Formula; Space group; System; Method; Remark; Result; expt.
CoVSe4; Cmmm; at 10 GPa; BLYP; -; electronic DOS in a window of about ±0.2 eV centered on the Fermi energy 0.892 states/eV per atom; -
OsFeSb3As; Pm; +1.5% uniaxial strain along [010]; r2SCAN; -; electronic DOS in a window of about ±0.2 eV centered on the Fermi energy 0.136 states/eV per atom; -
RhAl2; Fm-3m; on the lattice of PtAl2; PBEsol; -; "electronic DOS in a window of about ±0.2 eV centered on the Fermi energy 0.490 states/eV per atom; average v_F 7.930 10⁵ m/s"; -
NiIr2; Immm; -; LDA; -; "electronic DOS in a window of about ±0.2 eV centered on the Fermi energy 1.079 states/eV per atom; average v_F 3.784 10⁵ m/s"; -
Ag5NiSn2; Pmm2; +2.4% uniaxial strain along [001]; PW91; -; electronic DOS in a window of about ±0.2 eV centered on the Fermi energy 0.328 states/eV per atom; -
ordered Sn0.5Ge0.5; P2/c; -; PW91; -; "electronic DOS in a window of about ±0.2 eV centered on the Fermi energy 0.434 states/eV per atom; average v_F 10.69 10⁵ m/s"; -
TiS2; P63mc; -; PBE; -; electronic DOS in a window of about ±0.2 eV centered on the Fermi energy 0.181 states/eV per atom; -
ordered Hf0.5Ti0.5B2; P6/mmm; +3.6% uniaxial strain along [0001], other dimensions held; LAK; -; "electronic DOS in a window of about ±0.2 eV centered on the Fermi energy 0.113 states/eV per atom; elastic strain energy 17.27 meV/atom; uniaxial stress (tension positive) 15.61 GPa"; -
CuFe; P-6m2; -3% biaxial strain in the (10-10) plane; PBE; -; "electronic DOS in a window of about ±0.2 eV centered on the Fermi energy 0.734 states/eV per atom; average v_F 3.837 10⁵ m/s; near-E_F spin polarization -40.64 %; highest spin moment of any atom 2.414 Bohr magnetons; elastic strain energy 12.72 meV/atom; mean in-plane normal stress in the tension-positive convention -6.906 GPa"; unstrained Fe0.5Cu0.5 (alloy, Fm-3m): ordered moment 2.35 μB (for Fe, low-temperature saturation magnetization)
CaPd2PAs; P4mm; on the lattice of SrPd2PAs; PBE; -; electronic DOS in a window of about ±0.2 eV centered on the Fermi energy 0.402 states/eV per atom; -
MoAl3; I4/mmm; -; r2SCAN; -; "electronic DOS in a window of about ±0.2 eV centered on the Fermi energy 0.664 states/eV per atom; average v_F 3.611 10⁵ m/s"; -
TiMo; R-3m; -; LDA; -; "electronic DOS in a window of about ±0.2 eV centered on the Fermi energy 1.277 states/eV per atom; average v_F 4.088 10⁵ m/s"; -
Rb4CuPBr3; P-6m2; at 2 GPa; PBE; -; "electronic DOS in a window of about ±0.2 eV centered on the Fermi energy 0.224 states/eV per atom; highest spin moment of any atom 0.021 Bohr magnetons"; -
RuNbN2; P3m1; at 6 GPa; PBE; -; "electronic DOS in a window of about ±0.2 eV centered on the Fermi energy 0.385 states/eV per atom; average v_F 5.347 10⁵ m/s"; -
RuPdNi2Ge4; Pm; -2.25% biaxial strain in the (001) plane, other dimensions held; PBE; -; "electronic DOS in a window of about ±0.2 eV centered on the Fermi energy 0.304 states/eV per atom; elastic strain energy 15.09 meV/atom; mean in-plane normal stress in the tension-positive convention -7.785 GPa"; -
SnP3; R-3m; at 4 GPa; r2SCAN; -; electronic DOS in a window of about ±0.2 eV centered on the Fermi energy 0.215 states/eV per atom; -
V3NbC4; Cmmm; -; r2SCAN; -; electronic DOS in a window of about ±0.2 eV centered on the Fermi energy 0.474 states/eV per atom; -
C54 TiGe2; Fddd; +5.4% shear strain between [010] and [001]; PBEsol; -; "electronic DOS in a window of about ±0.2 eV centered on the Fermi energy 0.359 states/eV per atom; elastic strain energy 9.067 meV/atom; τ 3.473 GPa"; -
Ti3AlO6; R3; -; PBE; -; electronic DOS in a window of about ±0.2 eV centered on the Fermi energy 0.590 states/eV per atom; -
ordered PtGe0.5Si0.5; P4/mmm; on the lattice of Ni2GeSi; WC; -; "electronic DOS in a window of about ±0.2 eV centered on the Fermi energy 0.346 states/eV per atom; average v_F 8.489 10⁵ m/s"; -
Zr2Cd; I4/mmm; -; PBE; -; "electronic DOS in a window of about ±0.2 eV centered on the Fermi energy 0.790 states/eV per atom; average v_F 3.596 10⁵ m/s"; -
In2Ni3Sn2; C2/m; -; PBE; -; electronic DOS in a window of about ±0.2 eV centered on the Fermi energy 0.603 states/eV per atom; -
Na2Ni2CS; P4mm; +2% biaxial strain in the (001) plane; r2SCAN; -; electronic DOS in a window of about ±0.2 eV centered on the Fermi energy 0.396 states/eV per atom; -
rock-salt TiN; Fm-3m; -; revPBE; -; "electronic DOS in a window of about ±0.2 eV centered on the Fermi energy 0.409 states/eV per atom; average v_F 7.220 10⁵ m/s"; -
PbTiS4; Cmmm; -; PBEsol; -; electronic DOS in a window of about ±0.2 eV centered on the Fermi energy 0.403 states/eV per atom; -
CoAgCu2Al6; P3m1; +1.6% uniaxial strain along [0001], other dimensions held; PBEsol; -; "electronic DOS in a window of about ±0.2 eV centered on the Fermi energy 0.214 states/eV per atom; uniaxial stress (tension positive) 3.920 GPa"; -
CsLaTi2S6; P-6m2; at 4.5 GPa; r2SCAN; -; electronic DOS in a window of about ±0.2 eV centered on the Fermi energy 0.236 states/eV per atom; -
infinite-layer CaCuO2; -; -; PBE; -; "electronic DOS in a window of about ±0.2 eV centered on the Fermi energy 0.189 states/eV per atom; average v_F 6.340 10⁵ m/s"; -
WAl; P4/mmm; -; PBEsol+SOC; -; "electronic DOS in a window of about ±0.2 eV centered on the Fermi energy 0.566 states/eV per atom; average v_F 7.259 10⁵ m/s"; -
Li3Cr2Zn3; P4mm; +1.5% biaxial strain in the (001) plane; LDA; -; "electronic DOS in a window of about ±0.2 eV centered on the Fermi energy 0.532 states/eV per atom; near-E_F spin polarization -17.11 %; highest spin moment of any atom 3.792 Bohr magnetons"; -
Nb3Ir; Pm-3n; +2.4% biaxial strain in the (001) plane, other dimensions held; PBEsol; doubtful: the k-mesh, or the interpolation on it, may be too coarse; electronic DOS in a window of about ±0.2 eV centered on the Fermi energy 0.667 states/eV per atom; -
ordered AgSn0.5Si0.5; Pmn21; -; rev-vdW-DF2; -; electronic DOS in a window of about ±0.2 eV centered on the Fermi energy 0.391 states/eV per atom; -